Simulation summary

At the PBEsol level, FePtPdNi [R3m] (biaxially strained by +1% in the (10-10) plane) shows a magnetic moment of 1.01 μ_B/atom.
According to vdW-DF-cx, a free-standing 2D crystal of V2FeO6 has a computed E_g of 0.00 eV.
According to GW (G0W0 from PBE), SrCaTi2O6 [I-42m] (-4.5% biaxial strain in the (001) plane) has a computed E_g of 3.97 eV.
According to EAM (force field), Al [Fm-3m] has a speed of sound (longitudinal, polycrystalline) of 6.359 km s⁻¹, a transverse sound velocity v_t of the polycrystalline aggregate of 3.085 km s⁻¹ and a Debye temperature (elastic) of 404.5 K. When it is measured, the longitudinal speed of sound is 6.32 km/s (at 5 MHz), the transverse speed of sound is 3.13 km/s and the Debye temperature is 428 K (compiled low-temperature limit).
According to PBE, Ge2SnTiO6 [P4/mmm] has a computed E_g of 1.39 eV.
At the PBEsol level, Li2CoCl4 [Cmmm] shows an atomic volume of 18.1 Å3/atom.
According to WC, Ir2Ni2GeSi [P3m1] has a density of states within about 0.2 eV of the Fermi energy of 0.592 states/eV per atom.
At the CHGNet 0.3.0 (machine-learned potential) level, β-nickel monosulfide shows an atomic volume of 13.8 Å3/atom. In experiments on NiS (R3m), the volume is 14.02 Å³/atom (diffraction).
At the MACE-MPA-0 (machine-learned potential) level, delta′-NbN [P63/mmc] (+3% uniaxial strain along [0001]) shows a frequency of the lowest Γ-point optical mode (negative values denote imaginary frequencies) of 175.5 1/cm.
According to PET-OMat-S (machine-learned potential), Co2AgPd [P2/m] (ε_[001] = +0.5%, uniaxial) has a strain energy per atom of 0.165 meV/atom and a σ_uniaxial (tensile > 0) of 0.769 GPa.
According to PBE, HfNb2CN2 [Imm2] has a density of states within about 0.2 eV of the Fermi energy of 0.309 states/eV per atom.
According to PBE, a free-standing 2D crystal of sodium hexachloroniobate (NaNbCl6) has an E_vac − E_VBM of 7.67 eV.